monoclinic ordered Al0.5In0.25Ga0.25P0.75As0.25 (Cm, no. 8), substitutional Mg impurity at the Al site (MgAl) (next to 2 As and 2 P), 1/12 substitution / LDA (remark: doubtful: it includes the strain energy of another functional's geometry) / substitution energy: 1.2 eV
Mg2CdSe2S (Cmc21), As substituting for Se, 25% As / r2SCAN+rVV10 / computed widest gap near the Fermi level: 1.362 eV / computed gap between filled and empty levels: 0.592 eV
rhombohedral ZnBi2Se4 (R-3m, no. 166), sheet, number of layers: 2 / PBEsol+D3 / cleavage energy: 0.5 J/m²
rhombohedral ordered Hf0.5Zr0.5TaNbVC4 (R3m, no. 160) / PBE / density of states within about 0.4 eV of the Fermi level: 0.373 states/eV per atom
hexagonal WTiS2Te2 (P-6m2, no. 187), neutral Te on the Ti site (TeTi), 24 atoms/cell / vdW-DF2 / density of states within about 0.4 eV of the Fermi level: 0.372 states/eV per atom
rhombohedral SnSb2Te4 (R-3m, no. 166) / rev-vdW-DF2 / volume: 33 Å³ per atom [experiment: volume 31.94 Å³/atom (diffraction)]
FeCoAl2 (Fm-3m) / WC (remark: doubtful) / density of states within about 0.4 eV of the Fermi level: 0.747 states/eV per atom
A15 Nb3Pb, substitutional Ag impurity at the Pb site (AgPb), 1/8 substitution / PBE (remark: doubtful) / density of states within about 0.4 eV of the Fermi level: 1.145 states/eV per atom
ordered W0.5Mo0.5S2, neutral S on the Mo site (SMo) in a sheet, 36 atoms/cell / HSE06 / computed gap between filled and empty levels: 0.821 eV
monoclinic MgMnS2 (Cm, no. 8) / HSE06 (remark: not the ground state) / largest spin moment on one atom: 4.485 μB
AgCuSn, (001) film, about 13 Å thick, with Sb for the outermost Sn / PBE / density of states within about 0.2 eV of the Fermi level: 0.369 states/eV per atom
ZrNCl (R-3m), sheet, 1 layer / LDA / computed band gap: 1.9 eV [experiment: bulk ZrNCl (R-3m): band gap 3.0 eV]
monoclinic ordered Sb2S1.5Se1.5 (Pm, no. 6), neutral native S interstitial (S_i), 40-atom supercell, referenced to the pure elements / LDA / defect formation energy: 0.7 eV
trigonal ordered Ga0.5Al0.5Bi (11-20) (P3m1, no. 156), slab thickness = 6.7 Å / PBEsol / electron affinity: 4.4 eV
AuCu3-type YIn3 (111) (Pm-3m, no. 221), slab thickness = 5.4 Å / PET-OMAD-S (machine-learned potential) / surface energy: 0.8 J/m²
MgZnO2 (Pmc21), (010) surface, 11.2 Å film / PBEsol / ionization potential: 5.2 eV
defect chalcopyrite ZnIn2Te4 / r2SCAN / volume: 34 Å³ per atom
FeGaF5 (C2/m) / PBE / net moment: 0.6 μB per atom
K2NaSbS4 (I-42m) / PBE+D4 / energy of formation: -0.9 eV per atom
trigonal Ga2AlN3 (11-20) (P3m1, no. 156), slab thickness = 9.5 Å / HSE06 / ionization potential: 6.5 eV
trigonal CdZn2TeSe2 (P3m1, no. 156) / PET-OMat-S+D3(BJ) (machine-learned potential) / bulk modulus: 53 GPa
hexagonal HfN (10-10) (P6_3/mmc, no. 194), slab thickness = 10.8 Å / LDA / density of states at the Fermi level: 0.367 states/eV per atom
fcc In, neutral lattice vacancy (VIn), 27-atom supercell, referenced to the pure elements / SevenNet-0 (machine-learned potential) / defect formation energy: 0.1 eV [experiment: In (I4/mmm): vacancy formation energy 0.55 eV (by positron annihilation)]
ZnI2 (P42/nmc), sheet, 2 layers / SCAN / ionization potential: 6.3 eV
orthorhombic Ca3In2As4 (001) (Pnnm, no. 58), slab thickness = 8.7 Å / HSE06@PBE / ionization potential: 4.4 eV
rock-salt ZnO (Fm-3m, no. 225) / HSE06 / computed widest gap near the Fermi level: 2.665 eV / computed gap between filled and empty levels: 2.665 eV [experiment: ZnO (P63mc): band gap 3.4 eV]
tetragonal WRe2O9 (P4/mmm, no. 123), substitutional N impurity at the O site (NO) (site 1 of 4), doped with 5.56% nitrogen / r2SCAN / density of states within about 0.4 eV of the Fermi level: 0.175 states/eV per atom
rhombohedral GeSb2Se2Te2 (10-11) (R-3m, no. 166), slab thickness = 11.0 Å / PBE (remark: doubtful: the gap is so narrow that the bands may be crossed or inverted) / computed smallest direct gap: 0.167 eV
triclinic AgAlCl4 (P-1, no. 2) / PBE+D3(BJ) / mean electron mass: 0.40 electron masses
rhombohedral Hf2CH (11-20) (R-3m, no. 166), slab thickness = 6.5 Å / PBEsol / surface energy: 3.0 J/m²
tetragonal AgCoAl (I4mm, no. 107) / PBEsol / density of states within about 0.4 eV of the Fermi level: 0.601 states/eV per atom
LiOH (P4/nmm), sheet, 1 layer / rev-vdW-DF2 / cleavage energy: 0.2 J/m²